DFT results

Bi3Ga2In [P3m1, no. 156]; DFT (PBEsol); near-Fermi-level density of states (DOS, window half-width ≈ 0.2 eV): 0.122 states/eV per atom
B3 AlP; GW (G0W0@LDA); theoretical lowest direct band-gap energy E_dir: 3.989 eV; vs observed: smallest direct gap = 3.63 eV (zincblende, 4 K, optical)
AlGa7P3As5 [Cm, no. 8]; DFT (PBEsol); formation energy from the elements: -0.36 eV/atom
Ta3WN2 [Imm2, no. 44]; r2SCAN meta-GGA; density: 16.21 g/cm3; average nearest-neighbor distance: 2.159 angstrom; cell parameter a: 4.367 angstrom; lattice parameter b: 4.376 angstrom; c lattice constant: 8.089 angstrom; mean distance d_avg of the 3 nearest atoms from the Ta site: 2.180 angstrom
ZrMgS3 [P1, no. 1]; GW (G0W0@PBE); theoretical lowest direct band-gap energy E_dir: 1.493 eV
Sb3B5N8 [P3m1, no. 156]; revTPSS; near-Fermi-level density of states (DOS, window half-width ≈ 0.4 eV): 0.095 states/eV per atom
Bi2GaAu [P4/mmm, no. 123]; DFT (PBEsol) (remark: doubtful); near-Fermi-level density of states (DOS, window half-width ≈ 0.2 eV): 0.454 states/eV per atom; mean Fermi velocity ⟨v_F⟩: 9.719 10⁵ m/s
Zn3Cd2SnO6 [P3m1, no. 156]; r2SCAN meta-GGA; near-Fermi-level density of states (DOS, window half-width ≈ 0.4 eV): 0.066 states/eV per atom
ordered Ge0.625Si0.375 [P3m1, no. 156], +3.6% uniaxial deformation along [1-100], cell otherwise fixed; Tersoff (force field); E(ε) − E(0): 13.66 meV/atom; σ (uniaxial, tension positive): 5.507 GPa
CoCs3Ge4 [Pmmn, no. 59]; DFT (PBE); largest on-site spin moment: 0.880 μ_B
Mg2SnSiP4 [I-4]; SevenNet-0 (machine-learned potential); isotropic shear modulus μ (Hill approximation): 25.30 GPa; Hill-averaged Young's modulus: 67.12 GPa; elastic tensor component C11: 93.77 GPa; elastic tensor component C12: 54.37 GPa; elastic tensor component C13: 51.10 GPa; elastic tensor component C33: 81.71 GPa
Al2TiLa3O9 [P4/mmm, no. 123]; DFT (PBE); net magnetization: 0.05 μB/atom
NbYMg4O8 [I-4, no. 82]; DFT (PBE); density: 3.325 g/cm3; average nearest-neighbor distance: 1.914 angstrom; cell parameter a: 7.475 angstrom; c lattice constant: 7.275 angstrom; mean distance d_avg of the 4 nearest atoms from the Y site: 2.112 angstrom
ordered Ge0.25Si0.75 [R3m, no. 160], +1.5% biaxial strain parallel to (0001); PET-MAD-S 1.6 (machine-learned potential); E(ε) − E(0): 5.312 meV/atom; direction-averaged in-plane stress σ_ip (positive for tension): 2.699 GPa
O3-NaScO2 [R-3m]; MACE-MPA-0 (machine-learned potential); mean atomic volume: 12.1 Å³/atom; vs observed: volume = 11.77 Å³/atom (diffraction)
IrAl3Cu2 [P4mm], at 1.5 GPa; DFT (PBEsol); near-Fermi-level density of states (DOS, window half-width ≈ 0.2 eV): 0.387 states/eV per atom
Zn4HgSe4Te [Imm2, no. 44], +2.4% biaxial strain parallel to (001); DFT (PBE); d_max from Te to its first coordination shell: 2.655 angstrom; strain perpendicular to the (001) plane: -2.892 %
Ti2LaCaO6 [Fm-3m, no. 225], external pressure of 3 GPa; PBE+U+SOC; mean atomic volume: 11.9 Å³/atom
GeSi5 [Imm2, no. 44], applied [100]–[001] shear of +1.2%; HSE06@PBE; theoretical lowest direct band-gap energy E_dir: 1.649 eV
ordered Ta0.5Nb0.5N [Imm2, no. 44], (001) biaxial strain, ε_∥ = +3%, ε_⊥ = 0; DFT (PBEsol); E(ε) − E(0): 49.56 meV/atom; direction-averaged in-plane stress σ_ip (positive for tension): 23.78 GPa
AlBP2 [P3m1, no. 156]; r2SCAN meta-GGA; mean atomic volume: 16.0 Å³/atom
ZrSi4GeN8 [I-4, no. 82], -1.6% biaxial strain parallel to (001); GFN1-xTB (tight binding); E(ε) − E(0): 3.220 meV/atom; direction-averaged in-plane stress σ_ip (positive for tension): -2.881 GPa
Mn3SeTe2 [P-3m1, no. 164]; DFT (PBEsol); density: 6.753 g/cm3; average nearest-neighbor distance: 2.693 angstrom; cell parameter a: 3.864 angstrom; c lattice constant: 9.489 angstrom; mean distance d_avg of the 6 nearest atoms from the Mn site: 2.738 angstrom
Al3Ga2Sb2As3 [R3m, no. 160]; DFT (PBE); formation energy from the elements: -0.29 eV/atom
ordered Sn0.5Ge0.5N [Ima2, no. 46]; DFT (PBEsol); orientationally averaged effective hole mass (harmonic average): 0.629 m_0
GaIn2N3 [P-3m1]; DFT (PBE); mean atomic volume: 11.9 Å³/atom
cubic RuCaO3; DFT (PBE) (remark: not the ground state); mean atomic volume: 12.1 Å³/atom; vs observed: RuCaO3 (Pnma): volume = 11.29 Å³/atom (diffraction)
B1 KF, +1.6% biaxial strain parallel to (001); DFT-LDA; theoretical energy gap: 6.20 eV; vs observed: unstrained KF (Fm-3m): band gap = 11.0 eV
ordered ZnS0.5Te0.5 [P-4m2, no. 115], -1% biaxial strain parallel to (001); DFT (PBE); E(ε) − E(0): 1.195 meV/atom; direction-averaged in-plane stress σ_ip (positive for tension): -0.758 GPa
BiMgK [P4/nmm, no. 129]; DFT (PBEsol); formation energy from the elements: -0.50 eV/atom
LiNO2 [Imm2, no. 44]; PBEsol+D3; mean atomic volume: 9.8 Å³/atom
VNiGeSi [Pm]; DFT (PBE); formation energy from the elements: -0.18 eV/atom